DFT results

We ran PBEsol on TiVO₄ (#7) (ε_biax = +1.5% in the (010) plane) and found that its longest distance from Ti to its first shell of neighbours is 2.176 Å and its strain normal to the (010) plane is -1.701 %.

When Cr₃Ga (#223) is calculated with r2SCAN, the volume is 11.8 Å³ per atom. Measurements on Cr3Ga (Pm-3n) find a volume of 12.58 Å³/atom (diffraction).

We ran PBE on Nb₂Co₃Ag (#166) (-0.5% [11̄00] uniaxial strain) and found that its volume is 14.2 Å³ per atom.

When Ge2STe (Pm) (+0.8% biaxial strain in the (100) plane) is calculated with PBE (remark: doubtful), the energy relative to the unstrained cell is 0.445 meV/atom.

We ran LDA on wurtzite CdTe (P63mc) and found that its volume is 33.2 Å³ per atom. As measured, CdTe (F-43m) has a volume of 34.01 Å³/atom (diffraction).

We ran rev-vdW-DF2 on CuTlAsCl (#156) (at a pressure of 2 GPa) and found that its calculated band gap is 0.00 eV.

We ran PET-OMat-S+D3(BJ) (machine-learned potential) on SnSSe (#12) (-1.5% [010] uniaxial strain) and found that its volume is 24.1 Å³ per atom.

When a sheet of Sb2S3 is calculated with LDA, the electron effective mass is 0.20 electron masses.

We ran r2SCAN on SnGa₄Se₇ (#7) (-0.5% [001] uniaxial strain) and found that its longest distance from Sn to its first shell of neighbours is 3.089 Å and its mean transverse strain is 0.106 %.

We ran revPBE on ZrTaTi2Si4 (Cmmm) and found that its density of states within about 0.2 eV of the Fermi level is 0.573 states/eV per atom.

We ran PBE on cubic antiperovskite Na₃OCl and found that its mean electronic relative permittivity is 2.880, its long-wavelength refractive index (mean over directions) is 1.697 and its birefringence (extraordinary less ordinary index) is 0.000.

We ran LDA on a sheet of Bi2SSeTe (remark: doubtful) and found that its electron affinity is 5.19 eV.

When Gd₂TiN₃ (#71) is calculated with PBEsol, the magnetic moment is 2.30 μB per atom.

We ran PBE on rhombohedral BaTiO₃ and found that its calculated band gap is 2.62 eV. As measured, BaTiO3 (tetragonal perovskite) has a band gap of 3.2 eV (approximate value).

When Ruddlesden-Popper Ba₂ZrO₄ (#139) (+1.5% [110] uniaxial strain) is calculated with PBE, the energy relative to the unstrained cell is 1.708 meV/atom and the uniaxial stress, positive in tension is 2.189 GPa.

We ran PBE on Mg6Se5Te (P3m1) and found that its calculated band gap is 1.58 eV.

We ran PBE+U on In₆Cr₂SnO₈ (#71) and found that its calculated gap between filled and empty bands at the mesh's k-points, which can be wider than the band gap (0 if under 0.1 eV) is 0.00 eV.

When Ti₅Nb₂NiSi₈ (#6) is calculated with PBEsol, the formation energy is -0.69 eV per atom.

When a 2D sheet of InSe is calculated with PBE (remark: without LO-TO splitting), the highest zone-center phonon is 217 cm⁻¹.

When Cs₃AuS (#194) is calculated with PBEsol, the volume is 48.5 Å³ per atom.

When Al₂Sc₅N₇ (#119) is calculated with PBEsol, the electron effective mass is 1.01 electron masses.

We ran PBEsol on Sr₂RuSnO₆ (#12) (-1% [100] uniaxial strain) and found that its magnetic moment is 0.20 μB per atom.

When InGa₂PAs₂ (#44) (-3% equibiaxial strain in (001), other strain components zero) is calculated with LDA, the electron effective mass is 0.06 electron masses.

When KCoF₃ (#123) (-0.8% [110] uniaxial strain) is calculated with PBEsol, the volume is 13.0 Å³ per atom. When unstrained KCoF3 (Pm-3m) is measured, the volume is 13.49 Å³/atom (diffraction).